DFT results

| Formula | Space group | System | Theory | Remark | Result | experiment |
|---|---|---|---|---|---|---|
| rocksalt MgO | - | Cl incorporated on the O sublattice (Cl_O), 1 of 16 replaced | r2SCAN meta-GGA | doubtful: it includes the strain energy of another functional's geometry | substitution energy E_sub 8.30 eV | - |
| MoN4Zr3 (11-20) | P-6m2, no. 187 | 4.7 Å thick | MACE-MPA-0 (machine-learned potential) | - | surface energy 1.88 J m-2 | - |
| AlMg4Sb | R-3m, no. 166 | neutral vacant Mg site (Va_Mg) (10-fold site), 24-atom host supercell, chemical potentials taken from the elemental phases | PET-MAD-S 1.6 (machine-learned potential) | - | formation enthalpy 1.30 eV | - |
| MgCdSn2O6 | Pmc21 | - | r2SCAN meta-GGA | doubtful: it includes the strain energy of another functional's geometry | formation energy per atom -1.98 eV/atom | - |
| ordered PbS0.8Se0.2 | R-3m, no. 166 | - | MS2 | doubtful: it includes the strain energy of another functional's geometry | formation energy per atom -0.54 eV/atom | - |
| In4GaP4As | Cm | (010) surface, 6.2 Å film | PBE+D3(BJ) | doubtful: it includes the strain energy of another functional's geometry | surface energy 0.86 J m-2 | - |
| MnTe2Zn (001) | Pnnm, no. 58 | 8.3 Å thick | DFT (PBE) | doubtful: it includes the strain energy of another functional's geometry | surface energy -0.18 J m-2 | - |
| GeCrTe3 | - | sheet | HSE06 hybrid DFT | - | conduction band minimum below the vacuum level 4.21 eV | - |
| CaSiGe | R3m | (11-20) surface, 7.8 Å film | DFT-LDA | - | workfunction 3.40 eV | - |
| wurtzite CuI | - | - | DFT (PBE) | - | V/N 28.5 Å³/atom | volume 28.51 Å³/atom (diffraction) |
| ordered Hf0.25Zr0.25Ti0.5S2 | P2, no. 3 | - | DFT-LDA | doubtful: it includes the strain energy of another functional's geometry | mixing energy relative to ZrTiS4 and HfTiS4 in the P21212 structure 0.108 meV per atom | - |
| ordered BaZr0.5Ti0.5O3 | Cm, no. 8 | neutral interstitial Li (Li_i), 30-atom host supercell, chemical potentials taken from the elemental phases | optB88-vdW | doubtful: it includes the strain energy of another functional's geometry | formation enthalpy 1.26 eV | - |
| HfN2Sc | P4/mmm, no. 123 | - | AM05 | - | DOS near E_F (about ±0.4 eV) 0.200 states/eV per atom; highest zone-center phonon frequency of the computed cell 523.9 cm⁻¹ | - |
| Ta5W3 | Im-3m, no. 229 | - | EAM (force field) | - | V/N 17.0 Å³/atom | - |
| GeSiW | I4mm, no. 107 | - | rev-vdW-DF2 | doubtful: it includes the strain energy of another functional's geometry | formation energy per atom -0.02 eV/atom | - |
| kalsilite (AlKO4Si) | P63, no. 173 | N incorporated on the O sublattice (N_O) (2-fold site), 4.17% N doping | r2SCAN meta-GGA | - | total magnetization of the cell 1.002 Bohr magnetons | - |
| ordered Ge0.75Si0.25 | R3m, no. 160 | Al incorporated on the Ge sublattice (Al_Ge) (next to 4 Ge), 1 of 48 replaced | r2SCAN meta-GGA | - | substitution energy E_sub 0.26 eV | - |
| SnGeO4 | - | (001) film, about 8 Å thick ({101} on the underlying tetragonal axes) | DFT (PBEsol) | - | ionisation energy 7.32 eV | - |
| In2NP | R3m, no. 160 | - | LAK | - | DOS near E_F (about ±0.4 eV) 0.067 states/eV per atom | - |
| Ag2CoCu4Ni | P4/nmm, no. 129 | - | r2SCAN meta-GGA | - | magnetization M 0.25 μB per atom | - |
| Sc2GaAlN4 | P3m1 | neutral N interstitial, 32-atom cell | DFT (PBEsol) | - | total magnetization of the cell 1 Bohr magnetons; largest single-site spin moment (m_max) 0.256 Bohr magnetons | - |
| CdFSbSr | P4/nmm, no. 129 | - | HSE06@PBE | - | theoretical energy band gap 1.36 eV | - |
| rhombohedral Bi2Se3 | R-3m, no. 166 | two-dimensional structure, 2 monolayers | PBE0@PBE | - | conduction band minimum below the vacuum level 4.70 eV | - |
| OSTh | P4/nmm, no. 129 | neutral vacant O site (Va_O), 24-atom supercell | r2SCAN+D3(BJ)-ATM | - | theoretical maximum gap around the Fermi energy 1.151 eV; theoretical energy gap between occupied and unoccupied states 0.521 eV | undoped OSTh (P4/nmm): band gap 2.22 eV (single crystal, single-crystal optical absorption) |
| SSeSn | C2/m, no. 12 | two-dimensional structure, 1-layer | PBE+D3(BJ) | - | ionisation energy 6.13 eV | - |
| Al5N6Y | P2/m, no. 10 | - | mBJ | - | m_h* (harmonic average over directions) 0.624 m₀ | - |
| Na2O4Se | Fddd, no. 70 | - | DFT-LDA | - | theoretical energy band gap 3.53 eV | - |
| CdI2-type HfSe2 | - | two-dimensional structure, 3 monolayers | PBE+D3(BJ) | - | conduction band minimum below the vacuum level 5.06 eV | - |
| Co5Fe2 (100) | C2/m, no. 12 | 4.1 Å thick | DFT (PBEsol) | - | workfunction 4.59 eV | - |
| zincblende CSn (110) | - | H-terminated 8.9 Å slab | DFT-LDA | - | conduction band minimum below the vacuum level 2.94 eV | - |
| CGe2Si (11-20) | P3m1, no. 156 | 5.3 Å thick | DFT-LDA | - | DOS near E_F (about ±0.2 eV) 0.550 states/eV per atom | - |
| ordered MoSe0.75Te1.25 | Pm, no. 6 | - | rev-vdW-DF2 | - | DOS near E_F (about ±0.4 eV) 0.345 states/eV per atom | - |